First-principles data

Formula, Space group, Case, Functional, Result, expt.
Pt, Fm-3m, -, optB88-vdW, calculated band gap 0.0 eV, "band gap 0 eV (a metal, no gap)"
Ta2Re3, R-3m, -, DFT-r2SCAN, (ρλ)_ab 8.802 10⁻¹⁶ Ω m²; ρ0λ along c 10.16 10⁻¹⁶ Ω m²; Poisson's ratio (Voigt–Reuss–Hill average) 0.284; polycrystalline longitudinal elastic wave velocity vl 5.197 km/s; transverse sound velocity vt of the polycrystalline aggregate 2.856 km/s; elastic Debye temperature θD 376.9 K, -
Li2CuSb, F-43m, +1% uniaxial deformation along [111], PBE0, calculated band gap 1.4 eV, -
vacancy-ordered double perovskite rubidium chloroplatinate, Fm-3m, -, MACE-MPA-0 (machine-learned potential), E_f -1.4 eV/atom, formation enthalpy -1245.6 kJ/mol (298 K)